First-principles data

tetragonal MoFeCo3Cu3 [P-4m2]
functional: PBEsol
total magnetic moment per atom: 0.5 μB/atom

Co4PtGe [P-6m2]
functional: TPSS
total magnetic moment per atom: 1.0 μB/atom

orthorhombic FeCoPtNi [Pmm2], -1.6% uniaxial deformation along [010]
functional: r²SCAN
total magnetic moment per atom: 1.5 μB/atom
measured: unstrained FeCoPtNi (alloy, Fm-3m): saturation moment per atom = 1.452 μB (50 K, isothermal magnetization)

MnCo3 [R-3m], -1.5% biaxial strain in the (0001) plane, other dimensions held
functional: PBE
total magnetic moment per atom: 2.0 μB/atom
measured: unstrained Co0.75Mn0.25 (alloy, Fm-3m): saturation moment per atom = 0.5 μB (magnetisation)

tetragonal CaMnBi2 [P4/nmm], (110) in-plane biaxial strain of -3%
functional: r²SCAN
total magnetic moment per atom: 0.0 μB/atom

rhombohedral BiCrO3 (bismuth chromite) [R32], -3% uniaxial deformation along [0001]
functional: r²SCAN
total magnetic moment per atom: 0.6 μB/atom
measured: unstrained BiCrO3 (C2/c): saturation moment per atom = 0.01 μB (in a saturating field, approximate weak net moment of antiferromagnet, below 120 K)

rhombohedral AgCrSe2 (silver chromium diselenide) [R-3m], in the unit cell of NaCrSe2
functional: r²SCAN
total magnetic moment per atom: 0.8 μB/atom
measured: unstrained AgCrSe2 (hexagonal delafossite-type, polar R3m): saturation moment per atom = 0.7 μB (single crystal, in a saturating field, pulsed-field magnetization)

hexagonal Fe2SnSi [P-6m2], under 3 GPa
functional: PBE
total magnetic moment per atom: 0.6 μB/atom

NiBN2 [P-6m2], on the lattice of FeBN2
functional: rev-vdW-DF2
total magnetic moment per atom: 0.0 μB/atom

orthorhombic MnSeO4 (manganese selenate) [Pnma]
functional: LDA+U
remark: not the ground state
total magnetic moment per atom: 0.8 μB/atom

monoclinic H4CoO2Cl2 [C2/m]
functional: rSCAN
total magnetic moment per atom: 0.3 μB/atom
measured: saturation moment per atom = 0.3333 μB (in a saturating field, 4 K, magnetization)

TiCoGe [P-62m]
functional: PBEsol
total magnetic moment per atom: 0.0 μB/atom